Computed values

tricobalt boride in Pnma, orthorhombic was studied in PBEsol, where its volume equals 9.0 Å³ per atom. Experimentally, it has a volume of 9.54 Å³/atom (diffraction). pyrite copper disulfide was studied in PET-OMat-S (machine-learned potential), where its volume equals 16.3 Å³ per atom. Experiment gives it a volume of 16.17 Å³/atom (diffraction). Within MACE-MPA-0 (machine-learned potential), YTaSi₂ in Pmc2₁, orthorhombic is found to have a volume of 18.0 Å³ per atom. Within PBE, Al₆P₃Sb₂As in Pm, monoclinic is found to have a volume of 24.1 Å³ per atom. Ta₃NbCr₂N₆ in P3, trigonal was studied in SevenNet-0 (machine-learned potential), where its volume equals 10.9 Å³ per atom. Pb₂OFCl in Cmme, orthorhombic was studied in SevenNet-l3i5 (machine-learned potential), where its volume equals 22.1 Å³ per atom. Experimentally, it has a volume of 20.61 Å³/atom (diffraction). HfMo₂Nb₂C₅ in Imm2, orthorhombic was studied in PBE, where its volume equals 11.1 Å³ per atom. ScIn₃AlGaN₆ in Cm, monoclinic was studied in PBEsol, where its volume equals 13.7 Å³ per atom. Within PBEsol, BaTl₂ in P6₃/mmc, hexagonal is found to have a volume of 32.9 Å³ per atom. Within MACE-MPA-0 (machine-learned potential), Ti₄Al₂CN in P3̄m1, trigonal is found to have a volume of 13.5 Å³ per atom. NaLi₂N₃C₃O₃ in Cm, monoclinic was studied in PBE, where its volume equals 12.6 Å³ per atom. Within PET-MAD-S 1.6+D3(BJ) (machine-learned potential), Ga2Se2S in P1 is found to have a volume of 23.4 Å³ per atom. PtNiGe2 in Pmc21 was studied in PBEsol, where its volume equals 14.8 Å³ per atom. Within PBEsol, MnPd₂Li in Fm3̄m, cubic is found to have a volume of 13.6 Å³ per atom. Within MACE-MPA-0 (machine-learned potential), Sr₇Ca in Fm3̄m, cubic is found to have a volume of 53.4 Å³ per atom. Within PBEsol, TiWAl₄ in Fdd2, orthorhombic is found to have a volume of 18.3 Å³ per atom. Cd3ZnTeSe3 in R3m was studied in PET-OMAD-S (machine-learned potential), where its volume equals 28.0 Å³ per atom. Within EAM (force field), L11 NiCu is found to have a volume of 11.4 Å³ per atom. Ca₂Zr₂SO₅ in Pmn2₁, orthorhombic was studied in PBE, where its volume equals 14.8 Å³ per atom. Within r2SCAN, Pt4AlGa7 in P-43m is found to have a volume of 17.3 Å³ per atom. Hf₂SnSiO₈ in P1̄, triclinic was studied in SevenNet-l3i5 (machine-learned potential), where its volume equals 11.4 Å³ per atom. Within LDA, Cs2SnBr5Cl in I4mm is found to have a volume of 31.7 Å³ per atom. Within MEAM (force field), L12 PdCu₃ is found to have a volume of 12.0 Å³ per atom. Experiment gives PdCu3 (Pm-3m) a volume of 12.56 Å³/atom (diffraction). MgZnO₂ in P4/mmm, tetragonal was studied in PET-OMAD-S (machine-learned potential), where its volume equals 9.5 Å³ per atom.